Simulation summary

Crystal; Symmetry; System; Functional; Remark; Result; experimental value
Mg8Al; C2/m; -; r2SCAN+rVV10; -; bulk modulus 43 GPa; -
stannite-type Cu2ZnGeS4; -; -; HSE06 hybrid DFT; -; "calculated direct band gap 1.70 eV; calculated Eg (with SOC) 1.69 eV; mass density 4.32 g cm⁻³; energy above the convex hull of competing phases 6 meV per atom"; band gap = 2.25 eV (stannite, 300 K, direct), density = 4.354 g/cm³ (stannite, 300 K, X-ray)
KTlSnSe5; I4/mcm; -; r2SCAN+rVV10; -; "mass density 5.71 g cm⁻³; energy above the convex hull of competing phases 14 meV per atom; E_coh per atom 3.08 eV atom⁻¹"; -
Gd2Te3; P-4m2; -; r2SCAN meta-GGA; -; E_f -1.62 eV atom⁻¹; -
Ag2HgGeSe3S; Cm; (001) surface plane; r2SCAN+rVV10; may be polar; surface energy 0.85 J/m^2; -
BaPdTeO6; P312; -; r2SCAN meta-GGA; -; bulk modulus 100 GPa; -
InS; I4/mcm; -; r2SCAN+rVV10; -; total magnetic moment per atom 0.00 μB per atom; -
CoAs; P63/mmc; (10-10) surface plane; r2SCAN+rVV10; -; surface energy 1.52 J/m^2; -
Sc2Te; Pnma; -; r2SCAN+rVV10; -; "elongation of the Wulff polyhedron 1.02; equilibrium morphology flatness 1.17; Wulff area fraction of the main facet family 17 %; Wulff-averaged surface energy 1.157 J/m^2; energy of formation of a 5 nm nanocrystal -0.737 eV atom⁻¹; sphericity Ψ of the equilibrium particle shape 0.96"; -
AlTaO4; Cmmm; -; r2SCAN meta-GGA; -; E_f -3.15 eV atom⁻¹; -
TiPt2; Immm; (110) surface; RPBE; -; E_ads of NH3 (RPBE) -0.72 eV; -
SmMoO4Br; C2/m; -; r2SCAN+rVV10; -; "mass density 5.04 g cm⁻³; energy above the convex hull of competing phases 15 meV per atom"; -
FePd9Ga2; P4/mmm; -; r2SCAN meta-GGA; -; E_f -0.35 eV atom⁻¹; -
Ir2B; P63/mmc; -; DFT-LDA; -; "mass density 19.02 g cm⁻³; energy above the convex hull of competing phases 29 meV per atom; density of states at the Fermi energy 0.59 per eV per atom"; -
CuAl2-type Zr2Ni; -; compare: mixture; DFT (PBEsol); -; "GGA-PBEsol atomic volume 17.68 Å³ per atom; PBEsol formation energy -0.350 eV atom⁻¹"; volume = 18.32 Å³/atom (diffraction), formation enthalpy = -93.5 kJ/mol (by direct synthesis calorimetry)
BiScS3; Pnma; -; HSE06 hybrid DFT; -; calculated bandgap energy 2.17 eV; -
Sr2CeMnO6; P21/c; -; r2SCAN meta-GGA; -; volume per atom 13.4 Å³ per atom; -
Cd5ZnO6; P31m; (21-30) surface plane; r2SCAN meta-GGA; -; surface energy 0.96 J/m^2; -
Y2Hf2N3; C2/m; (31-1) surface plane; RPBE; -; RPBE molecular adsorption energy of N2 -2.01 eV; -
FeTi2O5; C2/c; -; r2SCAN meta-GGA; -; volume per atom 10.6 Å³ per atom; FeTi2O5 (Cmcm): volume = 11.62 Å³/atom (diffraction)
CoAs2O6; P-31m; (10-12) surface plane; r2SCAN+rVV10; about 1.1 eV less on a face of like energy; "E_vac − E_CBM (semilocal DFT) 4.99 eV; semilocal ionization energy 6.84 eV"; -
LiCrTi2N4; Imma; neutral N vacancy; DFT (PBEsol); -; vacancy-induced change in total magnetic moment 0.05 Bohr magnetons; -
Co2(AsO4)(OH); Pnnm; -; r2SCAN+U; -; total magnetic moment per atom 0.00 μB per atom; -
LaZn3In; Cmme; -; r2SCAN+rVV10; -; total magnetic moment per atom 0.00 μB per atom; -